Cl₈Mg₃Tl₂ in R3̄m / HSE06 / calculated smallest direct band-gap energy E_g,dir 5.12 eV
(213̄0) Ho₂In surface in P6₃/mmc / r2SCAN / work function Φ 3.45 eV
Cl₅SrY in C2/c / r2SCAN / ρ 3.44 g/cm3 / energy relative to competing phases 24 meV per atom / E_coh per atom 4.47 eV atom⁻¹
HgIn₃Ir in Pm3̄m / r2SCAN / atomic volume 27.6 A^3/atom
Os₅Ta₁₆W₁₁ in Im3̄m / r2SCAN / net magnetization 0.00 Bohr magnetons per atom
SmVO4 in I41/amd / r2SCAN / hydrogenic donor ionization energy E_D 216.6 meV / effective Bohr radius of a hydrogenic donor 3.4 Å / effective static dielectric constant seen by a point charge 10.5
CaAl2O4 in P21/m, (010) surface / the study of adsorption in HSE06+D4 (starting from r²SCAN's structures) (remark: at this coverage) / ΔE_H* (HSE06+D4) 1.676 eV
Al₃FeSc₄ in Im3̄m / r2SCAN / ρ 3.52 g/cm3 / energy relative to competing phases 49 meV per atom / E_coh per atom 4.30 eV atom⁻¹ / N(E_F) 0.47 per eV per atom
Al₅CuW₂ in P4̄m2 / r²SCAN+rVV10, for its lowest face / E_surf 2.18 J m-2 / electron work function 4.66 eV
AsCd₂Ge₂P₃ in C2, Mgᵢ / r²SCAN, against HSE06's band edges / position of the defect's donor level below E_CBM 0.22 eV / energy separation between the deepest defect level and the nearest band edge 0.22 eV
LuO₃Y in P3m1 / an estimate of Ce³⁺'s light (r²SCAN+U ΔSCF and a learned potential's force constants) / estimated Stokes shift of the Ce³⁺ emission 0.26 eV / est. emission FWHM per band (Ce³⁺ doublet, 300 K) 209 meV
La2Hg3O6 in R-3c / r2SCAN / ρ 6.25 g/cm3 / energy relative to competing phases 53 meV per atom / E_coh per atom 4.28 eV atom⁻¹